First-principles data

[PET-OMAD-S (machine-learned potential)] CdHgSSe (P3m1), at 4 GPa: V/N = 25.1 Å³ per atom
[RPBE] B2 ScCd (#221): V/N = 22.8 Å³ per atom
[HSE] CdZnW2O8 (#3): calculated VBM–CBM gap = 4.35 eV
[PBE0@PBE] CaPbZr2O6 (#25): calculated minimum direct band gap = 5.380 eV
[GGA-PBE] zinc-blende boron phosphide (#216): calculated minimum direct band gap = 3.401 eV [lab value: BP (F-43m): smallest direct gap = 4.25 eV (film, photo- and electroreflectance)]
[r²SCAN+D3(BJ)] TaMo3S8 (#187), -0.5% biaxial strain in the (0001) plane: unit cell dimension a = 3.193 Å, c = 24.62 Å, ρ_calc = 5.540 g/cc, average nearest-neighbour interatomic distance = 2.413 Å, shortest Ta–neighbor distance in the first coordination shell = 2.436 Å, maximum first-shell bond length around tantalum = 2.436 Å
[rev-vdW-DF2] WMoS2Te2 (#156): calculated VBM–CBM gap = 0.18 eV
[PBE+D3(BJ)] MoPI (#187), at 3 GPa: relative volume change = -3.955 %
[GGA-PBEsol] Ag2CuSn (#31), at 5 GPa: maximum first-shell bond length around tin = 2.930 Å, relative volume change = -4.037 %
[GGA-PBE] Ti3NiSi4 (Pmc21), -0.5% biaxial strain in the (001) plane: V/N = 14.3 Å³ per atom
[DFT-LDA] γ-silicon nitride (#227), at 4 GPa: calculated minimum direct band gap = 3.390 eV [lab value: Si3N4 (cubic spinel, Fd-3m) at ambient pressure: band gap = 4.8 eV (powder, soft X-ray absorption and emission spectroscopy)]
[PET-OMat-S (machine-learned potential)] Sr2TiMnO6 (#123) (remark: not the ground state): Voigt–Reuss–Hill shear modulus = 102.4 GPa, Hill Young's modulus E_H = 249.0 GPa, C11 = 268.9 GPa, C12 = 79.21 GPa, C13 = 80.86 GPa, C33 = 298.4 GPa
[GGA-PBE] Ga2PSb (#156): C33 = 130.3 GPa, C44 = 28.81 GPa, Hill-averaged Poisson ratio = 0.244, empirically estimated Vickers hardness = 5.166 GPa, polycrystalline longitudinal sound velocity = 4.587 km s⁻¹, speed of sound (shear waves, polycrystal) = 2.669 km s⁻¹
[revPBE+D3(BJ)] LiF2H (#166), +1% biaxial strain in the (0001) plane: V/N = 9.0 Å³ per atom
[r²SCAN+rVV10] Ta2AsP (#44), -0.5% uniaxial strain along [010]: calculated VBM–CBM gap = 0.00 eV
[r²SCAN] Sr2CdWO6 (#44): V/N = 13.9 Å³ per atom
[GGA-PBE] In2AlAs2Sb (#156) (remark: doubtful): C44 = 21.69 GPa, Hill-averaged Poisson ratio = 0.344, empirically estimated Vickers hardness = 2.504 GPa, polycrystalline longitudinal sound velocity = 3.773 km s⁻¹, speed of sound (shear waves, polycrystal) = 1.843 km s⁻¹, θ_D from the mean sound velocity = 198.5 K
[rev-vdW-DF2] SnGe5N8 (R-3m): calculated VBM–CBM gap = 0.90 eV
[MACE-MPA-0 (machine-learned potential)] VMoN2 (#123): V/N = 9.4 Å³ per atom
[GFN1-xTB (tight binding)] WMoS2Se2, 2D sheet, +0.75% biaxial strain in its plane: E(ε) − E(0) = 1.234 meV per atom, mean in-plane stress (σ_xx + σ_yy)/2 (negative in compression) = 0.834 N/m
[r²SCAN] rock-salt PbTe (Fm-3m): incompressibility = 44 GPa [lab value: bulk modulus = 41.3 GPa (cubic, from single-crystal elastic constants)]
[r²SCAN] Rb2Pd3Se4 (#70), -0.5% uniaxial strain along [010]: maximum first-shell bond length around palladium = 2.479 Å
[rev-vdW-DF2] InGe2SbTe5 (P3m1): formation energy per atom = -0.15 eV/atom
[PET-OMat-S (machine-learned potential)] manganese distannide (#140), -0.75% biaxial strain in the (100) plane: V/N = 19.1 Å³ per atom [lab value: unstrained MnSn2 (I4/mcm): volume = 20.13 Å³/atom (diffraction)]